DFT results

## SiGe2C (P-4m2), uniaxial [100] strain of +0.5%
DFT (PBE) results
lowest optical phonon at the zone centre (negative if imaginary): 125.7 cm⁻¹

## Si2GeN4 (P1), uniaxial [010] strain of +0.5%
DFT-LDA results
calculated band gap: 3.8 eV

## PtNi3Si4 (Pm), (010) plane strained biaxially by +2.4%, remaining dimensions unchanged
DFT (PBE) results
remark: doubtful
energy relative to the unstrained cell: 15.86 meV/atom

## WReS4 (P-6m2)
PBE+D3(BJ) results
density: 8.043 g/cm³
mean distance to the nearest neighbour: 2.403 Å
lattice constant a: 3.146 Å
lattice constant c: 12.00 Å
mean distance from the Re site to its 6 nearest neighbours: 2.398 Å

## InScO3 (P3m1)
LAK results
calculated smallest direct gap: 2.800 eV

## Li2BiAsF12 (P-1), +0.8% biaxial strain in the (001) plane
DFT (PBE) results
remark: doubtful
mean electron mass: 2.02 m_e

## CuAlCr4S8 (F-43m)
DFT (PBE) results
largest spin moment on one atom: 2.985 μB
observed: ordered moment 2.2 μB (for Cr, 2 K, powder neutron diffraction)

## ordered W0.5Mo0.5S2, 2D sheet
DFT (PBE) results
mean distance to the nearest neighbour: 2.414 Å
height between the outermost atoms: 3.133 Å
lattice constant a: 3.187 Å
lattice constant b: 5.521 Å
mean distance from the S site to its 3 nearest neighbours: 2.416 Å

## TiTaRu2 (P4/mmm)
DFT (PBE) results
mean Fermi velocity: 3.157 10⁵ m/s

## ordered Ta0.5Nb0.5WSe4 (P-6m2)
r²SCAN+D3(BJ) results
volume: 21 Å³/atom

## ordered Ta0.5Nb1.5CN (Pmm2)
DFT (PBE) results
remark: doubtful: the k-mesh, or the interpolation on it, may be too coarse
density of states within about 0.2 eV of the Fermi level: 0.457 states/eV per atom

## ordered Al0.5Ga0.5N (P3m1), (11-20) biaxial strain, ε = -2%
r2SCAN meta-GGA results
calculated smallest direct gap: 3.533 eV